Calculated properties

Crystal, Symmetry, Case, Method, Result, lab value
orthorhombic CdPb4S2Se3, "Imm2, #44", -, HSE06 hybrid DFT, theoretical minimum direct band gap 1.297 eV, -
rhombohedral ScInSb2Se6, "R3m, #160", -, rVV10, theoretical minimum direct band gap 0.374 eV, -
hexagonal zirconium disulphide (ZrS2), "P63mc, #186", uniaxial strain ε = +3% along [11-20], HSE06+D3, "theoretical minimum direct band gap 2.332 eV; total energy per atom referenced to zero strain 7.844 meV atom⁻¹; σ (uniaxial, tension positive) 3.589 GPa", -
rhombohedral MgSc2GeO6, "R-3, #148", in the MgY2GeO6 lattice, GW (G0W0 from HSE06), theoretical minimum direct band gap 6.998 eV, -
monoclinic ordered Sc0.75Ga0.25N, "C2/m, #12", in the Sc3InN4 lattice, r2SCAN meta-GGA, theoretical minimum direct band gap 1.642 eV, -
triclinic Sc2SnSi3O11, "P1, #1", -, HSE06+D3(BJ), theoretical minimum direct band gap 5.451 eV; m_h* (harmonic average over directions) 5.026 m₀; G_VRH 30.09 GPa; VRH Young's modulus 74.83 GPa; Hill-averaged Poisson ratio 0.243, -
γ-gallium monoselenide, -, -, r2SCANh, theoretical minimum direct band gap 1.940 eV, band gap 2.0 eV
zinc-blende ZnS, F-43m, +4.5% shear strain between [110] and [001], BLYP+D3(BJ), theoretical minimum direct band gap 1.997 eV, "unstrained ZnS (sphalerite, F-43m): band gap 3.6 eV (at Γ)"
In2GaAlAs3P, Cm, "+2% biaxial strain in the (001) plane, other dimensions held", HSE06 hybrid DFT, theoretical minimum direct band gap 1.051 eV; total energy per atom referenced to zero strain 9.570 meV atom⁻¹; avg. in-plane stress (+ = tension) 2.950 GPa, -
tetragonal indium(I) tetrafluoroborate (InBF4), "I-42m, #121", -, DD-RSH-CAM, theoretical minimum direct band gap 7.751 eV, -
Ag2In2STe3, C2, at 1.5 GPa, HSE06 hybrid DFT, theoretical minimum direct band gap 1.127 eV, -
hexagonal lanthanum(III) oxide, "P-3m1, #164", uniaxial strain ε = +3% along [11-20], HSE06 hybrid DFT, theoretical minimum direct band gap 5.449 eV, "La2O3 (C-form, Ia-3): optical gap 5.6 eV (film, onset of strong absorption, UV absorption edge)"